Simulation summary

When Ni$_{2}$Lu$_{2}$O$_{5}$ [Pbam] is calculated with r2SCAN, the largest spin moment on one atom is 1.580 μB.
When CsCl-type BiTh is calculated with PBEsol+SOC, the volume is 29.2 Å³ per atom.
We ran PBEsol on CuPt-ordered GaInAs$_{2}$ [R3m] and found that its volume is 25.5 Å³ per atom.
When GaIn$_{3}$PAs$_{3}$ [R3m] is calculated with PET-OMat-S (machine-learned potential), the volume is 27.4 Å³ per atom.
We ran PBE+U on MgZn3O4 [Pmm2] (-0.8% uniaxial strain along [100]) (remark: doubtful) and found that its hole mass (harmonic mean over directions) is 0.732 m_e.
We ran CHGNet 0.3.0 (machine-learned potential) on AlFe [Pm-3m] (+1.2% equibiaxial strain in (001)) and found that its volume is 11.9 Å³ per atom. In the lab, unstrained AlFe (Pm-3m) shows a volume of 12.32 Å³/atom (diffraction).
When NiCoGeSi [P4mm] (lattice parameters set to PtNiGeSi values) is calculated with PBE (remark: doubtful), the spin polarisation near the Fermi level is -56.32 %.
We ran MACE-MPA-0 (machine-learned potential) on Na2PdI6 [I4/mmm] (remark: doubtful: it relaxed to a cell whose proportions differ from the given one's by over 8%; without LO-TO splitting) and found that its highest zone-center phonon frequency is 184 cm⁻¹.